DFT results

Sr2CaAl2As2P2 (space group C2/c) | DFT-r2SCAN | volume 24.8 Å³/atom
TiNb2S6 (space group P-3m1) | vdW-DF-cx | volume 18.4 Å³/atom
Ca7Cu8ZnO16 (space group P4mm) | DFT-HSE06 | volume 11.8 Å³/atom
barium hexafluorohafnate (space group R-3) | DFT-r2SCAN | volume 14.8 Å³/atom
Hf2Ru5Ga2 (space group Cmcm) | DFT-r2SCAN | volume 15.0 Å³/atom
Pr4Bi2O (space group I4/mmm) | r²SCAN+rVV10 | volume 28.6 Å³/atom
Ca2CdO3 (space group C2/m) | r²SCAN+rVV10 | volume 13.3 Å³/atom
magnesium difluoride (space group Pa-3) | DFT-r2SCAN | volume 10.0 Å³/atom; vs observed: MgF2 (P42/mnm): volume 10.87 Å³/atom (diffraction)
Sr2MnGe3(PO4)6 (space group P1) | r²SCANh | volume 12.0 Å³/atom
Cu2SiSe3 (space group Cc) | DFT-HSE06 | volume 21.1 Å³/atom
Ba2Ta2O7 (space group Cmcm) | DFT-r2SCAN | volume 14.8 Å³/atom
BiAlSiO5 (space group P21/c) | DFT-r2SCAN | volume 11.7 Å³/atom